Relaxed structures from a DFT study of interstitial B in WSe2 (P63/mmc)

They can include metastable forms and reference structures, such as a clean host or a free molecule. Learned potentials proposed many of the starting structures, and made any amorphous part.

A periodic cell (BSe36W18, charge -3), relaxed in r2SCAN+rVV10 with forces of up to 0.18 eV/Å left:
55
Lattice="9.9001 0 0 4.95 8.5737 0 0 0 13.1509" pbc="T T T"
Se 1.658 0.943 1.515
Se 4.95 0.939 1.515
Se 8.244 0.941 1.516
Se 3.3 3.809 1.524
Se 6.599 3.808 1.527
Se 9.902 3.81 1.513
Se 4.949 6.657 1.528
Se 8.256 6.662 1.513
Se 11.544 6.664 1.518
W 3.306 1.895 3.173
W 6.591 1.888 3.176
W 9.896 1.894 3.179
W 4.944 4.749 3.189
W 8.256 4.766 3.172
W 11.54 4.761 3.175
W 6.61 7.602 3.172
W 9.893 7.609 3.19
W 13.188 7.606 3.177
Se 1.677 0.927 4.814
Se 8.233 0.933 4.823
Se 9.899 3.828 4.826
Se 4.95 0.944 4.861
Se 3.292 3.801 4.856
Se 6.61 3.797 4.852
Se 4.949 6.668 4.853
Se 8.248 6.658 4.858
Se 11.546 6.662 4.86
Se 9.924 1.913 7.001
Se 3.234 1.896 8.328
Se 6.659 1.892 8.325
Se 8.293 4.722 8.33
Se 11.504 4.721 8.329
Se 4.952 4.772 8.301
Se 9.893 7.621 8.317
Se 6.582 7.69 8.332
Se 13.217 7.687 8.323
B 9.896 1.916 8.908
W 4.951 0.972 9.974
W 3.306 3.818 9.964
W 6.607 3.813 9.967
W 4.949 6.686 9.969
W 8.235 6.667 9.978
W 11.566 6.672 9.972
W 1.624 0.978 10.062
W 8.283 0.977 10.053
W 9.897 3.79 10.06
Se 4.95 4.769 11.616
Se 11.581 4.778 11.648
Se 9.899 7.622 11.609
Se 3.326 1.93 11.652
Se 6.572 1.922 11.652
Se 8.218 4.777 11.653
Se 6.595 7.6 11.653
Se 13.198 7.599 11.652
Se 9.895 1.911 11.758

A periodic cell (BSe36W18, charge -2, atomic moments summing to 0.8 μB), relaxed in r2SCAN+rVV10 with forces of up to 0.26 eV/Å left:
55
Lattice="9.9001 0 0 4.95 8.5737 0 0 0 13.1509" pbc="T T T"
Se 1.66 0.945 1.522
Se 4.949 0.939 1.518
Se 8.245 0.941 1.515
Se 3.308 3.811 1.528
Se 6.596 3.809 1.524
Se 9.903 3.81 1.52
Se 4.95 6.656 1.524
Se 8.259 6.666 1.512
Se 11.543 6.66 1.524
W 3.31 1.902 3.179
W 6.588 1.891 3.173
W 9.893 1.89 3.178
W 4.949 4.753 3.196
W 8.245 4.77 3.171
W 11.552 4.755 3.183
W 6.609 7.596 3.173
W 9.894 7.61 3.195
W 13.19 7.602 3.176
Se 1.677 0.923 4.807
Se 8.226 0.929 4.815
Se 9.891 3.831 4.815
Se 4.953 0.948 4.86
Se 3.3 3.803 4.864
Se 6.61 3.799 4.854
Se 4.953 6.669 4.856
Se 8.249 6.659 4.858
Se 11.552 6.659 4.86
Se 9.989 1.921 7.032
Se 3.254 1.902 8.323
Se 6.656 1.891 8.327
Se 8.286 4.728 8.333
Se 11.511 4.732 8.324
Se 4.944 4.768 8.304
Se 9.891 7.622 8.311
Se 6.583 7.675 8.329
Se 13.209 7.684 8.327
B 9.854 1.905 8.904
W 1.627 0.993 10.036
W 4.95 0.968 9.973
W 3.296 3.818 9.967
W 6.601 3.81 9.967
W 4.942 6.684 9.968
W 8.241 6.671 9.974
W 11.557 6.673 9.973
W 8.268 0.965 10.065
W 9.918 3.791 10.05
Se 3.315 1.922 11.649
Se 4.949 4.769 11.615
Se 8.225 4.773 11.643
Se 6.593 7.61 11.639
Se 9.895 7.624 11.614
Se 6.566 1.925 11.655
Se 9.899 1.91 11.748
Se 11.573 4.779 11.654
Se 13.195 7.592 11.658

A periodic cell (BSe36W18, charge -1), relaxed in r2SCAN+rVV10 with forces of up to 0.22 eV/Å left:
55
Lattice="9.9001 0 0 4.95 8.5737 0 0 0 13.1509" pbc="T T T"
Se 1.662 0.939 1.53
Se 4.968 0.939 1.533
Se 3.3 3.821 1.543
Se 8.269 6.649 1.535
Se 4.936 6.657 1.542
Se 8.252 0.945 1.552
Se 6.595 3.808 1.558
Se 9.904 3.8 1.555
Se 11.549 6.659 1.563
W 3.327 1.903 3.176
W 6.596 1.894 3.21
W 9.905 1.886 3.206
W 11.546 4.746 3.221
W 4.941 4.758 3.218
W 8.25 4.752 3.21
W 6.608 7.577 3.176
W 9.894 7.612 3.215
W 13.197 7.611 3.218
Se 1.715 0.903 4.774
Se 8.248 0.947 4.871
Se 4.952 0.951 4.875
Se 3.301 3.793 4.88
Se 6.6 3.805 4.88
Se 9.897 3.797 4.876
Se 4.958 6.67 4.878
Se 8.25 6.654 4.873
Se 11.548 6.662 4.885
Se 10.424 1.626 7.278
Se 3.361 1.932 8.268
Se 6.65 1.91 8.309
Se 8.268 4.728 8.31
Se 11.487 4.74 8.311
Se 4.947 4.771 8.272
Se 6.604 7.569 8.262
Se 9.898 7.624 8.293
Se 13.182 7.683 8.313
B 9.628 2.082 8.904
W 1.565 1.018 9.823
W 3.293 3.837 9.926
W 4.928 6.685 9.928
W 8.239 6.661 9.95
W 4.966 0.973 9.951
W 6.59 3.825 9.964
W 11.546 6.67 9.965
W 8.206 0.969 10.062
W 9.861 3.865 10.064
Se 3.24 1.901 11.538
Se 6.574 7.686 11.536
Se 4.93 4.782 11.593
Se 11.584 4.777 11.645
Se 9.88 7.631 11.603
Se 13.194 7.584 11.645
Se 6.541 1.939 11.664
Se 9.905 1.911 11.671
Se 8.181 4.812 11.664

A periodic cell (BSe76W38, charge -3), relaxed in r2SCAN+rVV10:
115
Lattice="-11.5501 -8.5737 0 -13.2001 5.7158 0 -6.6001 0 -13.1509" pbc="T T T"
Se -16.483 -7.631 -11.543
Se -24.749 -4.769 -11.476
Se -21.465 -4.756 -11.509
Se -18.15 -4.753 -11.543
Se -14.832 -4.758 -11.513
Se -26.372 -1.914 -11.496
Se -23.099 -1.901 -11.475
Se -19.806 -1.882 -11.5
Se -16.494 -1.884 -11.498
Se -13.202 -1.906 -11.479
Se -9.916 -1.926 -11.497
Se -24.745 0.947 -11.477
Se -21.455 0.947 -11.479
Se -14.851 0.949 -11.471
Se -11.568 0.941 -11.494
Se -8.261 0.941 -11.543
Se -18.145 0.952 -11.48
Se -19.799 3.791 -11.511
Se -16.481 3.793 -11.496
W -18.151 -6.673 -9.884
W -14.84 -6.679 -9.868
W -19.799 -3.801 -9.869
W -16.501 -3.803 -9.87
W -8.259 -0.959 -9.867
W -9.905 1.894 -9.866
W -18.139 4.756 -9.868
W -26.397 -3.815 -9.819
W -23.101 -3.811 -9.819
W -13.196 -3.812 -9.822
W -24.746 -0.954 -9.81
W -21.45 -0.951 -9.812
W -18.15 -0.954 -9.823
W -14.849 -0.957 -9.812
W -11.551 -0.959 -9.821
W -23.099 1.899 -9.812
W -19.802 1.899 -9.823
W -16.499 1.903 -9.811
W -13.2 1.9 -9.812
Se -16.486 -7.632 -8.233
Se -21.427 -4.778 -8.181
Se -14.87 -4.778 -8.183
Se -18.151 -4.75 -8.236
Se -26.413 -1.903 -8.16
Se -19.796 -1.923 -8.162
Se -16.504 -1.925 -8.162
Se -9.886 -1.899 -8.16
Se -18.153 0.949 -8.152
Se -8.259 0.944 -8.228
Se -11.534 0.951 -8.161
Se -19.8 3.83 -8.182
Se -16.511 3.82 -8.161
Se -11.552 -4.762 -8.145
Se -23.096 -1.911 -8.145
Se -13.197 -1.912 -8.148
Se -14.85 0.948 -8.142
Se -21.445 0.954 -8.144
Se -13.196 3.809 -8.148
Se -18.129 -6.667 -6.049
Se -11.574 -6.655 -4.856
Se -9.889 -3.775 -4.855
Se -21.435 -0.96 -4.854
Se -14.86 -0.96 -4.854
Se -16.512 1.935 -4.855
Se -13.181 1.921 -4.855
Se -14.952 -6.669 -4.767
Se -19.736 -3.878 -4.767
Se -16.564 -3.88 -4.768
Se -23.076 -3.817 -4.84
Se -13.227 -3.809 -4.837
Se -18.151 -0.97 -4.833
Se -11.522 -0.923 -4.835
Se -8.209 -0.841 -4.769
Se -4.984 -0.845 -4.77
Se -9.798 1.904 -4.771
Se -19.797 1.95 -4.836
Se -14.876 4.794 -4.832
B -6.601 1.915 -4.154
W -13.209 -7.592 -3.16
W -8.25 -4.758 -3.195
W -11.544 -4.744 -3.196
W -23.106 -1.889 -3.197
W -19.805 -1.907 -3.16
W -16.493 -1.906 -3.161
W -13.193 -1.887 -3.19
W -9.882 -1.888 -3.162
W -18.149 0.959 -3.189
W -14.85 0.966 -3.202
W -11.542 0.981 -3.164
W -16.514 3.823 -3.161
W -13.206 3.827 -3.19
W -21.449 -4.753 -3.135
W -14.854 -4.749 -3.132
W -6.596 -1.885 -3.133
W -18.148 -4.784 -3.01
W -8.221 0.984 -3.011
W -4.979 0.978 -3.009
Se -11.54 -6.643 -1.528
Se -23.125 -3.783 -1.519
Se -13.175 -3.782 -1.518
Se -9.895 -3.808 -1.527
Se -6.601 -3.825 -1.519
Se -21.464 -0.937 -1.528
Se -18.149 -0.939 -1.519
Se -14.836 -0.928 -1.528
Se -11.549 -0.937 -1.52
Se -16.496 1.901 -1.527
Se -13.217 1.925 -1.529
Se -14.85 4.777 -1.52
Se -14.807 -6.635 -1.44
Se -19.843 -3.768 -1.442
Se -16.461 -3.765 -1.439
Se -8.255 -0.988 -1.441
Se -4.94 -0.994 -1.439
Se -9.951 1.938 -1.441
Se -6.601 1.917 -1.297

A periodic cell (BSe76W38, charge -2, atomic moments summing to 0.8 μB), relaxed in r2SCAN+rVV10 with forces of up to 0.13 eV/Å left:
115
Lattice="-11.5501 -8.5737 0 -13.2001 5.7158 0 -6.6001 0 -13.1509" pbc="T T T"
Se -16.486 -7.635 -11.533
Se -24.751 -4.771 -11.477
Se -21.469 -4.759 -11.512
Se -18.15 -4.755 -11.532
Se -14.835 -4.757 -11.512
Se -26.375 -1.917 -11.497
Se -23.1 -1.902 -11.478
Se -19.806 -1.883 -11.5
Se -16.497 -1.893 -11.491
Se -13.204 -1.912 -11.474
Se -9.917 -1.927 -11.494
Se -24.749 0.946 -11.474
Se -21.457 0.946 -11.477
Se -18.148 0.947 -11.478
Se -14.853 0.943 -11.471
Se -11.571 0.936 -11.494
Se -8.262 0.938 -11.536
Se -19.806 3.785 -11.515
Se -16.48 3.786 -11.499
W -18.155 -6.678 -9.879
W -14.835 -6.67 -9.865
W -19.81 -3.799 -9.869
W -16.495 -3.811 -9.857
W -8.257 -0.963 -9.86
W -9.91 1.895 -9.864
W -18.144 4.738 -9.87
W -26.4 -3.817 -9.821
W -23.102 -3.812 -9.821
W -13.203 -3.819 -9.816
W -24.747 -0.957 -9.811
W -21.451 -0.955 -9.813
W -18.153 -0.957 -9.819
W -14.851 -0.959 -9.809
W -11.551 -0.961 -9.818
W -23.102 1.898 -9.81
W -19.803 1.899 -9.821
W -16.499 1.898 -9.812
W -13.202 1.898 -9.813
Se -16.478 -7.65 -8.248
Se -21.436 -4.777 -8.181
Se -14.869 -4.783 -8.17
Se -18.165 -4.749 -8.236
Se -26.413 -1.906 -8.162
Se -19.8 -1.925 -8.161
Se -16.506 -1.926 -8.159
Se -9.887 -1.901 -8.159
Se -8.265 0.942 -8.226
Se -11.537 0.951 -8.16
Se -19.8 3.823 -8.178
Se -16.511 3.813 -8.162
Se -13.199 3.807 -8.15
Se -11.554 -4.768 -8.143
Se -23.098 -1.914 -8.144
Se -13.199 -1.915 -8.146
Se -21.447 0.95 -8.145
Se -18.155 0.948 -8.149
Se -14.851 0.947 -8.141
Se -18.003 -6.658 -6.022
Se -11.57 -6.662 -4.86
Se -9.893 -3.783 -4.858
Se -21.439 -0.963 -4.861
Se -14.864 -0.963 -4.855
Se -16.512 1.927 -4.861
Se -13.184 1.914 -4.857
Se -14.924 -6.667 -4.784
Se -19.745 -3.872 -4.772
Se -16.557 -3.868 -4.779
Se -23.081 -3.82 -4.845
Se -13.228 -3.813 -4.843
Se -18.152 -0.97 -4.84
Se -11.531 -0.933 -4.843
Se -8.218 -0.855 -4.781
Se -4.981 -0.875 -4.783
Se -19.801 1.939 -4.846
Se -9.81 1.898 -4.776
Se -14.873 4.785 -4.841
B -6.654 1.921 -4.166
W -13.206 -7.602 -3.167
W -11.548 -4.753 -3.2
W -8.25 -4.76 -3.201
W -23.106 -1.897 -3.2
W -19.806 -1.906 -3.168
W -16.498 -1.907 -3.164
W -13.198 -1.894 -3.193
W -9.89 -1.891 -3.17
W -18.151 0.956 -3.194
W -14.855 0.961 -3.205
W -11.545 0.967 -3.17
W -16.511 3.815 -3.17
W -13.207 3.822 -3.194
W -21.456 -4.758 -3.142
W -14.859 -4.752 -3.142
W -6.608 -1.898 -3.146
W -4.984 0.988 -3.054
W -18.136 -4.781 -3.023
W -8.236 0.964 -3.017
Se -11.541 -6.651 -1.531
Se -14.818 -6.647 -1.459
Se -23.125 -3.789 -1.521
Se -19.838 -3.775 -1.456
Se -13.179 -3.791 -1.522
Se -9.898 -3.813 -1.535
Se -6.602 -3.829 -1.522
Se -4.945 -0.981 -1.468
Se -21.465 -0.941 -1.532
Se -18.153 -0.94 -1.521
Se -14.841 -0.933 -1.53
Se -11.554 -0.945 -1.522
Se -16.5 1.899 -1.531
Se -13.218 1.917 -1.534
Se -14.852 4.769 -1.524
Se -16.461 -3.769 -1.442
Se -8.256 -1.002 -1.447
Se -9.953 1.934 -1.45
Se -6.6 1.911 -1.32

A periodic cell (BSe36W18, charge -2, net moment 1 μB), relaxed in HSE06 with forces of up to 0.19 eV/Å left:
55
Lattice="9.9001 0 0 4.95 8.5737 0 0 0 13.1509" pbc="T T T"
Se 1.659 0.945 1.534
Se 4.949 0.939 1.53
Se 8.245 0.94 1.527
Se 3.308 3.81 1.539
Se 6.595 3.808 1.536
Se 9.903 3.808 1.532
Se 4.95 6.656 1.537
Se 8.259 6.666 1.524
Se 11.544 6.659 1.537
W 3.307 1.899 3.178
W 6.587 1.889 3.172
W 9.892 1.89 3.18
W 4.947 4.753 3.195
W 8.245 4.767 3.171
W 11.55 4.753 3.184
W 6.608 7.597 3.172
W 9.893 7.609 3.192
W 13.189 7.603 3.177
Se 1.676 0.925 4.799
Se 4.954 0.948 4.843
Se 8.228 0.933 4.808
Se 3.301 3.801 4.848
Se 6.61 3.799 4.837
Se 9.89 3.829 4.809
Se 4.954 6.669 4.84
Se 8.249 6.659 4.842
Se 11.552 6.66 4.844
Se 10.007 1.917 7.043
Se 3.254 1.903 8.335
Se 6.66 1.891 8.341
Se 8.287 4.726 8.348
Se 11.508 4.73 8.34
Se 4.944 4.768 8.318
Se 9.892 7.624 8.327
Se 6.58 7.672 8.341
Se 13.211 7.686 8.341
B 9.851 1.91 8.903
W 1.623 0.991 10.031
W 4.952 0.969 9.972
W 3.298 3.821 9.968
W 6.602 3.813 9.969
W 4.943 6.683 9.97
W 8.242 6.673 9.974
W 11.557 6.675 9.973
W 8.27 0.965 10.067
W 9.915 3.791 10.055
Se 3.313 1.922 11.632
Se 6.565 1.926 11.643
Se 4.948 4.768 11.604
Se 8.222 4.776 11.631
Se 11.574 4.779 11.641
Se 6.592 7.611 11.627
Se 9.894 7.625 11.6
Se 13.196 7.59 11.647
Se 9.899 1.909 11.737

A periodic cell (BSe36W18, charge -3), relaxed in HSE06:
55
Lattice="9.9001 0 0 4.95 8.5737 0 0 0 13.1509" pbc="T T T"
Se 1.657 0.944 1.527
Se 4.95 0.94 1.527
Se 8.245 0.941 1.527
Se 3.302 3.809 1.536
Se 6.599 3.807 1.539
Se 9.902 3.808 1.525
Se 4.949 6.658 1.54
Se 8.255 6.662 1.525
Se 11.543 6.662 1.53
W 3.303 1.892 3.173
W 6.591 1.885 3.175
W 9.895 1.893 3.18
W 4.945 4.75 3.188
W 8.255 4.764 3.172
W 11.539 4.758 3.176
W 6.609 7.604 3.171
W 9.892 7.608 3.186
W 13.185 7.607 3.176
Se 1.674 0.93 4.808
Se 4.949 0.943 4.843
Se 8.235 0.935 4.815
Se 3.293 3.8 4.841
Se 6.611 3.796 4.836
Se 9.899 3.826 4.819
Se 4.949 6.669 4.836
Se 8.248 6.659 4.841
Se 11.546 6.662 4.844
Se 9.924 1.912 7.005
Se 3.231 1.895 8.341
Se 6.663 1.893 8.338
Se 8.296 4.72 8.347
Se 11.502 4.718 8.346
Se 4.952 4.772 8.318
Se 9.893 7.622 8.333
Se 6.58 7.693 8.347
Se 13.218 7.69 8.338
B 9.897 1.914 8.904
W 4.953 0.973 9.973
W 3.307 3.819 9.965
W 6.608 3.814 9.969
W 4.95 6.687 9.971
W 8.237 6.669 9.978
W 11.566 6.674 9.972
W 1.623 0.98 10.064
W 8.286 0.979 10.055
W 9.899 3.786 10.064
Se 3.327 1.93 11.638
Se 6.573 1.923 11.638
Se 4.95 4.769 11.603
Se 8.218 4.777 11.64
Se 11.582 4.778 11.635
Se 6.594 7.599 11.641
Se 9.899 7.623 11.595
Se 13.198 7.598 11.64
Se 9.895 1.91 11.75

A periodic cell (BSe36W18, charge -2, net moment 1 μB), relaxed in DD-RSH-CAM with forces of up to 0.19 eV/Å left:
55
Lattice="9.9001 0 0 4.95 8.5737 0 0 0 13.1509" pbc="T T T"
Se 1.66 0.945 1.531
Se 4.949 0.939 1.528
Se 8.245 0.941 1.525
Se 3.308 3.811 1.538
Se 6.596 3.809 1.534
Se 9.904 3.809 1.53
Se 4.95 6.657 1.535
Se 8.259 6.666 1.522
Se 11.544 6.659 1.535
W 3.308 1.9 3.18
W 6.587 1.889 3.175
W 9.892 1.89 3.181
W 4.947 4.753 3.197
W 8.245 4.768 3.172
W 11.55 4.753 3.186
W 6.608 7.596 3.174
W 9.893 7.609 3.194
W 13.189 7.603 3.179
Se 1.676 0.925 4.803
Se 4.954 0.948 4.849
Se 8.229 0.933 4.813
Se 6.611 3.799 4.843
Se 9.891 3.83 4.814
Se 4.954 6.67 4.846
Se 8.25 6.659 4.848
Se 3.301 3.802 4.854
Se 11.552 6.66 4.851
Se 10.005 1.917 7.04
Se 3.253 1.902 8.329
Se 6.659 1.89 8.335
Se 8.287 4.727 8.343
Se 11.508 4.73 8.334
Se 4.944 4.768 8.312
Se 9.891 7.624 8.322
Se 6.58 7.673 8.335
Se 13.211 7.686 8.335
B 9.85 1.909 8.902
W 1.624 0.991 10.031
W 4.952 0.97 9.97
W 3.298 3.821 9.965
W 6.602 3.813 9.966
W 4.943 6.684 9.967
W 8.241 6.672 9.972
W 11.557 6.675 9.972
W 8.269 0.964 10.066
W 9.916 3.792 10.054
Se 3.313 1.922 11.635
Se 6.565 1.926 11.645
Se 4.948 4.768 11.606
Se 8.222 4.775 11.633
Se 11.574 4.779 11.643
Se 6.591 7.61 11.629
Se 9.894 7.625 11.602
Se 13.196 7.589 11.649
Se 9.899 1.909 11.738

A periodic cell (BSe36W18, charge -3), relaxed in DD-RSH-CAM:
55
Lattice="9.9001 0 0 4.95 8.5737 0 0 0 13.1509" pbc="T T T"
Se 1.658 0.944 1.525
Se 4.95 0.94 1.525
Se 8.244 0.941 1.525
Se 3.302 3.809 1.534
Se 6.599 3.807 1.538
Se 9.902 3.809 1.522
Se 4.95 6.658 1.538
Se 8.256 6.662 1.523
Se 11.543 6.663 1.528
W 3.303 1.893 3.174
W 6.591 1.886 3.177
W 9.895 1.893 3.18
W 4.944 4.749 3.19
W 8.255 4.764 3.174
W 11.539 4.759 3.177
W 6.61 7.604 3.173
W 9.891 7.608 3.189
W 13.185 7.607 3.178
Se 1.675 0.931 4.811
Se 4.95 0.943 4.85
Se 8.236 0.935 4.819
Se 3.293 3.801 4.847
Se 6.611 3.796 4.842
Se 9.9 3.827 4.824
Se 4.949 6.669 4.842
Se 8.248 6.659 4.847
Se 11.546 6.662 4.85
Se 9.924 1.912 7.004
Se 3.231 1.895 8.335
Se 6.662 1.892 8.332
Se 8.295 4.72 8.341
Se 11.501 4.718 8.34
Se 4.952 4.772 8.312
Se 9.892 7.622 8.328
Se 6.579 7.693 8.341
Se 13.217 7.69 8.332
B 9.897 1.914 8.904
W 4.953 0.974 9.971
W 3.307 3.819 9.963
W 6.608 3.814 9.967
W 4.951 6.687 9.969
W 8.236 6.669 9.976
W 11.567 6.673 9.971
W 1.624 0.979 10.063
W 8.284 0.978 10.055
W 9.899 3.788 10.063
Se 3.327 1.931 11.64
Se 6.572 1.923 11.641
Se 4.95 4.769 11.605
Se 8.217 4.777 11.641
Se 11.582 4.778 11.637
Se 6.594 7.598 11.643
Se 9.898 7.623 11.597
Se 13.198 7.597 11.642
Se 9.895 1.91 11.75
